Crystal & Symmetry & System & Theory & Result & expt. \\
\hline
MgRh3In2 & P-3m1 & (10-10) surface, 7.7 Å film & LDA & average DOS within approximately ±0.2 eV of the Fermi level 0.468 states/eV per atom & - \\
alpha-bismuth monoiodide & - & Sn at the Bi position (site 2 of 4), 6.25% Sn & GW (G0W0@r2SCAN) & calculated widest band gap in the vicinity of the Fermi level 0.518 eV; calculated highest occupied to lowest unoccupied eigenvalue gap 0.518 eV & BiI (C2/m): band gap 0.17 eV (roughly, a direct gap, at 80 K, by angle-resolved photoemission, on a single crystal) \\
Ga$_{3}$Co$_{4}$Mn & R$\bar{3}$m, no. 166 & Ge at the Ga position (14-fold site), 1 in 12 & r2SCAN & average DOS within approximately ±0.4 eV of the Fermi level 0.569 states/eV per atom; net μ$_{spin}$ per cell 22.84 Bohr magnetons; maximum site-projected spin moment 3.182 Bohr magnetons & - \\
HgSn$_{2}$MgTe$_{4}$ & P2/m, no. 10 & neutral Sn vacancy defect (site 2 of 2), 32-atom cell & PBEsol & average DOS within approximately ±0.4 eV of the Fermi level 0.294 states/eV per atom & - \\